Simulation summary

## RuFe in Pm-3m
HSE06 results
total magnetic moment per atom: 2.1 μB/atom

## Co1 Fe1 Pd1 in P3m1
TPSS results
total magnetic moment per atom: 1.6 μB/atom

## F4 Ni1 Sn1 in C2/c
r2SCAN results
total magnetic moment per atom: 0.0 μB/atom

## B8 Co1 Fe5 Ni2 in Pm
PBEsol results
total magnetic moment per atom: 0.2 μB/atom

## Co5 Pd1 in R32
PBEsol results
total magnetic moment per atom: 1.4 μB/atom

## Co3 Mn3 Sn2 in Amm2, (001)-plane biaxial strain: -1%
PBE results
total magnetic moment per atom: 1.4 μB/atom

## Hf1 Nb1 O8 V2 in C2/m
RPBE results
total magnetic moment per atom: 0.2 μB/atom

## B2 CoFe in Pm-3m
PBE results
total magnetic moment per atom: 2.3 μB/atom
measured: saturation moment per atom 2.42 μB (magnetization)

## Cr1 Lu1 O3 in Pnma, (001)-plane biaxial strain: +3%
HSE06 results
remark: not the ground state
total magnetic moment per atom: 0.6 μB/atom

## Li2OsFeN6 in R-3
r²SCAN+rVV10 results
total magnetic moment per atom: 0.0 μB/atom

## Co6Cu in R-3m, +2% biaxial strain in the (0001) plane
WC results
total magnetic moment per atom: 1.4 μB/atom

## Cd2 Mn1 O6 V1 in Cmcm
PBE+U results
total magnetic moment per atom: 0.0 μB/atom

## Fe1 O6 Ru1 Sr2 in P4/mmm
rVV10 results
total magnetic moment per atom: 0.4 μB/atom

## Co1 Ni3 in R-3m, -1.5% [0001] uniaxial strain
r2SCAN results
total magnetic moment per atom: 1.0 μB/atom
measured: unstrained Co0.25Ni0.75 (alloy, fcc, Fm-3m): saturation moment per atom 0.876 μB (298 K)

## MnP2GeS6, sheet, on the lattice of MnP2GeSe6
PBEsol results
total magnetic moment per atom: 0.5 μB/atom

## Fe2 Hf1 O6 Zn1 in R3
PBE0 results
total magnetic moment per atom: 0.0 μB/atom